According to MACE-MPA-0 (machine-learned potential), rhombohedral Ag2PbCdCl6 (R3) has a lowest q = 0 optical phonon frequency ν_opt (minus sign if imaginary) of 30.70 1/cm. At the HSE06 level, tetragonal Ti3Mo2Pt (P4/mmm) shows a N(E) within ~0.2 eV of E_F of 0.814 states/eV per atom, a C11 of 269.5 GPa, a C12 of 176.4 GPa, a C13 of 145.8 GPa, a C33 of 312.2 GPa and a C44 of -9.09 GPa. At the RPA@r2SCAN level, orthorhombic YSc2InN4 (Pmmm) shows a ΔH_f of -1.4 eV/atom. According to LDA, cubic NaLaRuH6 (F-43m) has an average high-frequency dielectric constant of 5.543, a long-wavelength refractive index n_∞ averaged over polarisation directions of 2.354 and a birefringence (n_e − n_o) of 0.000. According to WC, rhombohedral MgZrN2 (R-3m) has a theoretical band gap of 1.0 eV. At the PET-MAD-S 1.6 (machine-learned potential) level, orthorhombic TiMo2Pt (Ama2) shows a volume of 16 Å^3/atom. At the PET-MAD-S 1.6 (machine-learned potential) level, tetragonal CuSnP2 (I-42d) shows a Hill shear modulus of 19.81 GPa, a polycrystalline Young's modulus (Hill) of 54.67 GPa, a C11 of 89.96 GPa, a C12 of 70.27 GPa, a C13 of 66.68 GPa and a C33 of 95.72 GPa. According to MS1, cubic Mg3Y (Pm-3m) has a theoretical band gap of 0.0 eV. According to PBEsol, trigonal ZrTi2Pt3Si3 (P3m1) (biaxially strained by +1% in the (0001) plane) has a volume of 18 Å^3/atom. According to vdW-DF3-opt2, rhombohedral ordered Sb2S1.5Se0.5Te (R3m) (remark: doubtful: it includes the strain energy of another functional's geometry) has a ΔH_f of -0.2 eV/atom. At the r2SCAN level, orthorhombic RbH2SI (Pmma) shows a volume of 33 Å^3/atom. According to HSE06, trigonal ordered Pb2ZnS1.5Se1.5 (P3m1) has a theoretical band gap of 1.3 eV. According to EAM (force field), rhombohedral Cu3Ni (R-3m) has a lowest q = 0 optical phonon frequency ν_opt (minus sign if imaginary) of -47.36 1/cm. According to r2SCAN, tetragonal Ca2PtSn (P4/mmm) has a theoretical band gap of 0.0 eV. At the optB88-vdW level, trigonal Zn2SCl2 (P-3m1) (remark: without LO-TO splitting) shows a top zone-centre optical mode of 277 1/cm. According to r2SCAN+D3(BJ), orthorhombic bismuth arsenate (Pbcn) has a volume of 13 Å^3/atom. When BiAsO4 (P21/c) is measured, the volume is 13.35 Å³/atom (diffraction). According to PBEsol, tetragonal Sc2CoIn (P4/mmm) (-1.5% equibiaxial strain in (100), other strain components zero) has a magnetic moment per atom of 0.1 μ_B/atom. At the optB88-vdW level, ZnPd2Al4 (Cmmm) shows a ΔH_f of -0.5 eV/atom. According to SevenNet-0 (machine-learned potential), orthorhombic Ir3Zn (Pmmm) (remark: without LO-TO splitting) has a top zone-centre optical mode of 172 1/cm. According to PBEsol, monoclinic ordered Ta0.5Nb0.5As0.5P0.5 (Pc) has a lowest q = 0 optical phonon frequency ν_opt (minus sign if imaginary) of 116.3 1/cm. According to LDA, Ru2AlSi (Fm-3m) (+0.5% uniaxial strain along [110]) has a N(E) within ~0.2 eV of E_F of 0.439 states/eV per atom and a Fermi-surface average of v_F of 5.998 10⁵ m/s. At the SOGGA level, rhombohedral Zr3N2 (R-3m) (constrained to the Ti3N2 lattice) shows a theoretical band gap of 0.0 eV. According to PBEsol, InBP2 (Pmc21) (remark: doubtful: two programs disagree under PBEsol) has a Vickers hardness (empirical model) of 6.237 GPa. According to PET-MAD-S 1.6 (machine-learned potential), orthorhombic Au2GeSSe2 (Imm2) has a ΔH_f of -0.1 eV/atom.